LDA run on ordered Sn0.5Ge0.5Se0.5Te0.5(11-20) surface [R3m, rhombohedral], film thickness 10.5 Å finished: EA = 4.40 eV
r2SCAN run on Ge5Si5Sn2 [P-4m2, tetragonal] finished: unit-cell edge length a = 4.048 Å, unit cell dimension c = 17.18 Å
rev-vdW-DF2 run on Hf3S2SeTe3 [R3, rhombohedral], 2D form, 1-layer finished: mean density of states in a window of roughly ±0.2 eV centred on E_F = 0.215 states/eV per atom
HSE06 run on HfZrO [P3m1], (11-20) surface, 8.1 Å film finished: mean density of states in a window of roughly ±0.2 eV centred on E_F = 0.352 states/eV per atom
HISS+SOC run on ordered Ga0.8Al0.2P0.8Sb0.2(010) surface [Cm, monoclinic], film thickness 3.9 Å finished: theoretical direct band gap = 2.850 eV
HSE06 run on CoFeMnNi(11-20) surface [P3m1, trigonal], film thickness 4.9 Å (remark: doubtful) finished: electron work function = 3.90 eV
r2SCAN+rVV10 run on AlO5ScTi [Cmc21, orthorhombic], N_O center (site 4 of 5), substitution level 1/30 finished: substitution energy E_sub = 5.43 eV
HISS run on ScZn6Zr2, slab model of the (10-10) surface, film thickness ca. 13 Å, Miller–Bravais indices {11-20} in the hexagonal parent, In substitution at the outermost Zn positions finished: electron work function = 4.56 eV
r2SCAN run on Ba2LaO3(010) surface [Immm, orthorhombic], film thickness 10.6 Å finished: γ_surf = 0.41 J m-2
PBEsol run on Al2CuIr [Cmme, orthorhombic], Cd_Ir center, substitution level 1/8 (remark: doubtful: two programs disagree under PBEsol) finished: substitution energy E_sub = 4.38 eV
HSE12s run on CuPtBiS3 [P212121] finished: theoretical widest gap in the density of states around E_F = 1.624 eV, theoretical E_LUMO − E_HOMO = 1.624 eV
r2SCAN run on BaMnP(100) surface [P4/nmm, tetragonal], film thickness 3.8 Å finished: theoretical band gap = 0.00 eV
HISS run on MnO4Ti(001) surface [P2/c, monoclinic], film thickness 9.7 Å (remark: not the ground state; doubtful: it includes the strain energy of another functional's geometry) finished: γ_surf = 1.48 J m-2
r2SCAN run on MgPdPtTi [F-43m, cubic], Pt_Mg^0 center, 32 atoms/cell finished: mean density of states in a window of roughly ±0.4 eV centred on E_F = 0.708 states/eV per atom
r2SCAN run on F5KNaNbO [P4/nmm, tetragonal] finished: unit-cell edge length a = 5.900 Å, unit cell dimension c = 8.492 Å, ρ = 2.989 g/cm^3, mean distance to the closest neighbouring atom = 2.063 Å, separation of the closest pair of atoms = 1.725 Å; vs experiment: a = 5.914, c = 8.511 Å (single crystal, 100 K, single-crystal X-ray diffraction)
PBEsol run on Mo5Nb6Ru(001) surface [Immm, orthorhombic], film thickness 13.5 Å finished: γ_surf = 2.96 J m-2